Task: estimate the LDA result for Ag$_4$As$_2$Ba (R-3m).
Answer: volume 20.5 Å³ per atom

Q: What does r²SCAN+rVV10 give for WRh3 (P63/mmc)?
A: The volume is 13.9 Å³ per atom.
In the lab, it shows a volume of 14.00 Å³/atom (diffraction).

Q: What does GGA-PBEsol give for β-O$_7$Si$_2$Y$_2$?
A: The volume is 13.0 Å³ per atom.
Measurements on O7Si2Y2 (C2/m) find a volume of 12.91 Å³/atom (100 K, diffraction).

Q: What does HSE give for ZrV2N3 (P4/nmm)?
A: The volume is 9.9 Å³ per atom.

Task: estimate the PET-MAD-S 1.6 (machine-learned potential) result for Ba$_2$S$_2$Se (C2/m).
Answer: volume 31.3 Å³ per atom

Q: What does DD-PBE0+SOC give for F$_4$LaLu$_3$Se$_4$ (Imm2) (in the LaLu$_3$S$_4$F$_4$ lattice)?
A: The computed smallest direct gap is 2.522 eV.

Task: estimate the r²SCAN result for Cu$_2$Sc$_3$Zn$_3$ (P-62m) (in the Sc$_3$Pd$_2$Zn$_3$ lattice).
Answer: density of states within about 0.2 eV of the Fermi level 0.820 states/eV per atom

Q: What does GGA-PBEsol give for Al$_5$CuMoNb (Pmm2)?
A: The lowest optical phonon at the zone centre (negative if imaginary) is 134.7 cm⁻¹, the electron-phonon coupling constant λ is 0.167 and the electrons' mean free path at 300 K is 8.552 nm.

Q: What does r²SCAN give for In3GaAlAs5 (R3m)?
A: The lowest optical phonon at the zone centre (negative if imaginary) is 35.33 cm⁻¹, the mean lattice thermal conductivity at 300 K is 15.52 W/(m K), the lattice thermal conductivity across the c axis at 300 K is 17.71 W/(m K) and the mean lattice thermal conductivity at 300 K with a single isotope of each element is 15.58 W/(m K).

Q: What does HSE give for BePbSb2 (I-42d) (-1% biaxial strain in the (100) plane)?
A: The density of states within about 0.2 eV of the Fermi level is 0.039 states/eV per atom, the energy relative to the unstrained cell is 1.523 meV/atom and the mean in-plane stress, positive in tension is -0.842 GPa.

Q: What does MACE-MPA-0 (machine-learned potential) give for C$_6$Mo$_3$Si$_2$Ti (P3m1) (+1.5% [0001] uniaxial strain, lateral dimensions fixed) (remark: without LO-TO splitting)?
A: The highest zone-center phonon is 642 cm⁻¹.

Q: What does HSE give for GeSiTi$_2$Zr$_2$ (P4mm) (ε$_{biax}$ = -1% in the (001) plane)?
A: The density of states within about 0.2 eV of the Fermi level is 0.657 states/eV per atom, the energy relative to the unstrained cell is 2.829 meV/atom and the mean in-plane stress, positive in tension is -2.801 GPa.